DFT results

| Crystal | Symmetry | Method | Result | experiment |
|---|---|---|---|---|
| Ca2FeTaO6 | P21/m | HSE | calculated smallest direct gap 3.51 eV; calculated electronic band gap E_g with SOC included 3.43 eV | - |
| ZnTaO3 | No. 2 | HSE | calculated smallest direct gap 2.95 eV | - |
| Li2ZnSiSe4 | No. 82 | HSE | calculated smallest direct gap 3.77 eV | - |
| Pb2Bi2Te4S | P-3m1 | HSE06+D3 | calculated smallest direct gap 0.72 eV; theoretical density 8.24 g/cc; E_hull (compound itself excluded from the hull) 9 meV/atom | - |
| Sr3InP3 | Pnma | HSE | calculated smallest direct gap 1.43 eV | - |
| BiRhSe | No. 198 | HSE | calculated smallest direct gap 1.02 eV | - |
| ordered ZnSn0.5Ge0.5Sb2 | No. 82 | HSE | calculated smallest direct gap 0.48 eV | - |
| CdGaAsS | No. 29 | HSE06+D3 | calculated smallest direct gap 1.83 eV; theoretical density 5.19 g/cc; E_hull (compound itself excluded from the hull) 21 meV/atom | - |
| AgZn2InS4 | No. 121 | HSE | calculated smallest direct gap 2.18 eV | - |
| BiFe(BO3)2 | No. 148 | r2SCAN+U | calculated smallest direct gap 2.30 eV | - |
| Hg2ZnSe3 | No. 9 | HSE | calculated smallest direct gap 0.57 eV | - |
| Ag2HgSiS4 | No. 121 | HSE | calculated smallest direct gap 1.74 eV; theoretical density 5.26 g/cc; E_hull (compound itself excluded from the hull) 11 meV/atom | - |
| KCa2Nb3O10 | No. 11 | HSE | calculated smallest direct gap 3.50 eV; theoretical density 4.19 g/cc; E_hull (compound itself excluded from the hull) -3 meV/atom | optical gap 3.5 eV (at an unstated temperature) |
| BiIn3Te2 | P3m1 | HSE | calculated smallest direct gap 0.07 eV | - |
| SrAs2O6 | No. 193 | HSE | calculated smallest direct gap 5.83 eV; calculated electronic band gap E_g with SOC included 5.57 eV | - |
| ordered Cd0.2Zn0.8Se0.8S0.2 | No. 160 | HSE | calculated smallest direct gap 2.33 eV; calculated electronic band gap E_g with SOC included 2.20 eV | - |
| ZnGeAsP | No. 24 | HSE06+D3 | calculated smallest direct gap 1.82 eV; theoretical density 4.92 g/cc; E_hull (compound itself excluded from the hull) 6 meV/atom | - |
| rhombohedral LaGaO3 | - | HSE | calculated smallest direct gap 5.56 eV; calculated electronic band gap E_g with SOC included 5.42 eV | LaGaO3 (Pnma): band gap 4.4 eV |
| Cd3Ta6O11 | No. 164 | HSE | calculated smallest direct gap 1.16 eV | - |
| MgCd2O3 | No. 36 | HSE | calculated smallest direct gap 2.26 eV; theoretical density 5.63 g/cc; E_hull (compound itself excluded from the hull) 39 meV/atom | - |
| Sc2Te3 | No. 166 | HSE | calculated smallest direct gap 1.96 eV; theoretical density 4.98 g/cc | Sc2Te3 (hexagonal): density 5.29 g/cm³ (298 K) |
| YPS | No. 62 | HSE | calculated smallest direct gap 0.86 eV | - |
| gamma-nitrogen (N) | - | HSE | calculated smallest direct gap 9.39 eV | N2 (Pa-3): optical gap 8.5 eV (film, 6 K, VUV absorption) |
| CaNiSi2O6 | C2/c | HSE | calculated smallest direct gap 6.04 eV | - |
| Cu2CdSnTeSe3 | Cm | HSE | calculated smallest direct gap 0.64 eV; calculated electronic band gap E_g with SOC included 0.54 eV; theoretical density 5.73 g/cc; E_hull (compound itself excluded from the hull) 10 meV/atom | - |
| Sr5Bi2O2 | No. 123 | HSE | calculated smallest direct gap 1.19 eV; theoretical density 5.67 g/cc; E_hull (compound itself excluded from the hull) 53 meV/atom | - |
| CdBeGe2N4 | No. 82 | HSE | calculated smallest direct gap 2.99 eV | - |
| Ag3Sn2Si3P6 | No. 217 | HSE | calculated smallest direct gap 0.56 eV | - |
| LiAlTiO4 | P4322 | r2SCAN+U+rVV10 | calculated smallest direct gap 3.66 eV | - |
| SnSe2 | No. 122 | HSE | calculated smallest direct gap 2.19 eV | SnSe2 (CdI2 type, P-3m1): smallest direct gap 1.62 eV (single crystal, 300 K, forbidden direct transitions, optical absorption edge) |
| Pb2TiO4 | No. 62 | HSE | calculated smallest direct gap 4.02 eV; calculated electronic band gap E_g with SOC included 3.30 eV; theoretical density 6.96 g/cc; E_hull (compound itself excluded from the hull) 81 meV/atom | - |
| Cu2MgSiTe4 | No. 121 | HSE | calculated smallest direct gap 1.65 eV | - |